{"formula": "Al2PAs", "sg": "R3m, rhombohedral", "xc": "DFT (LDA)", "elastic Debye temperature [K]": 448.0}
{"formula": "Ru2PtNi", "sg": "P4/mmm, tetragonal", "xc": "DFT-PBEsol", "elastic Debye temperature [K]": 439.6}
{"formula": "MgAlSe2I", "sg": "P2/m", "xc": "DFT-PBEsol", "elastic Debye temperature [K]": 225.9}
{"formula": "ZrVCN", "sg": "P4/mmm", "xc": "DFT (r2SCAN)", "remark": "doubtful", "elastic Debye temperature [K]": 787.5}
{"formula": "SiGe", "sg": "P-6m2, hexagonal", "xc": "DFT-PBEsol", "elastic Debye temperature [K]": 435.0}
{"formula": "R8 Si", "sg": "R-3, rhombohedral", "experiment": "Si (Fd-3m): Debye temperature 630 K (approximate, rounded value)", "xc": "DFT (r2SCAN)", "remark": "doubtful", "elastic Debye temperature [K]": 661.8}
{"formula": "BiIn3O6", "sg": "R3, rhombohedral", "xc": "DFT-PBEsol", "elastic Debye temperature [K]": 360.4}
{"formula": "Ca2ScNbO6", "sg": "Pmm2", "xc": "DFT-PBEsol", "elastic Debye temperature [K]": 477.2}
{"formula": "BAlPSb", "sg": "Pmm2", "xc": "PET-OMat-S (machine-learned potential)", "elastic Debye temperature [K]": 293.2}
{"formula": "zinc blende ZnSe", "sg": "F-43m, cubic", "experiment": "Debye temperature 273 K", "xc": "rev-vdW-DF2", "elastic Debye temperature [K]": 261.2}
{"formula": "CoNiAl2", "sg": "Fm-3m, cubic", "xc": "optB88-vdW", "elastic Debye temperature [K]": 460.2}
{"formula": "BaCdC2O6", "sg": "R-3m, rhombohedral", "xc": "DFT-PBEsol", "elastic Debye temperature [K]": 311.2}
{"formula": "GeSi7", "sg": "Pm", "case": "on the lattice of PbSi7", "xc": "DFT (r2SCAN)", "elastic Debye temperature [K]": 576.4}
{"formula": "GaBNP", "sg": "P3m1", "xc": "DFT-PBEsol", "elastic Debye temperature [K]": 752.5}
{"formula": "CoCuAl2", "sg": "P4/mmm, tetragonal", "xc": "DFT-PBEsol", "elastic Debye temperature [K]": 519.7}
{"formula": "Sn2SeO3", "sg": "R-3m, rhombohedral", "xc": "WC", "elastic Debye temperature [K]": 343.6}
{"formula": "ScLuO3", "sg": "P21/m, monoclinic", "xc": "DFT-PBEsol", "elastic Debye temperature [K]": 369.4}
{"formula": "B3As2Sb", "sg": "Imm2", "xc": "PET-MAD-S 1.6 (machine-learned potential)", "elastic Debye temperature [K]": 577.5}
{"formula": "ZrVC2", "sg": "P4/mmm, tetragonal", "xc": "DFT-PBEsol", "elastic Debye temperature [K]": 789.1}
{"formula": "Be2Cd2SeTe3", "sg": "R3m", "xc": "DFT-PBE", "elastic Debye temperature [K]": 223.3}
{"formula": "DyY", "sg": "R-3m", "xc": "PET-OMat-S (machine-learned potential)", "elastic Debye temperature [K]": 171.7}
{"formula": "In2GaPAs2", "sg": "Imm2, orthorhombic", "xc": "PET-OMat-S (machine-learned potential)", "elastic Debye temperature [K]": 271.6}
{"formula": "NaCl-type CuO", "experiment": "CuO (C2/c): Debye temperature 390 K (calorimetric, low-temperature heat capacity)", "xc": "DFT-PBEsol", "elastic Debye temperature [K]": 386.2}
{"formula": "hexagonal TaB2", "experiment": "Debye temperature 452 K (calorimetric, low temperature, acoustic modes only convention, low-temperature heat capacity)", "xc": "DFT (r2SCAN)", "elastic Debye temperature [K]": 642.5}